Calculated properties

delta-GaSe [P63mc], -2.4% uniaxial strain along [1-100] by LDA -> theoretical band-gap energy 1.0 eV; vs lab value: GaSe (P63mc): band gap 3.5 eV (film, 1 layer, 77 K, scanning tunnelling spectroscopy)
orthorhombic SrCaZnP2 [Cmc21], -2% biaxial strain in the (001) plane by HSE06 -> theoretical band-gap energy 1.6 eV
trigonal ordered YAs0.5Sb0.5 [P3m1] by HSE06 -> theoretical band-gap energy 0.0 eV
C26H26S2 [P-1], at 4 GPa by mTASK -> theoretical band-gap energy 2.7 eV
cubic Hf3AuN [Pm-3m], -2% biaxial strain in the (110) plane by HSE06 -> theoretical band-gap energy 0.0 eV
trigonal Pb4Sn2Se5Te [P3m1], at 8 GPa by HSE06 -> theoretical band-gap energy 0.0 eV
hexagonal CaCuAs [P-6m2] by HSE12s -> theoretical band-gap energy 0.0 eV
triclinic C10H15N3O8 [P1] by vdW-DF2 -> theoretical band-gap energy 4.1 eV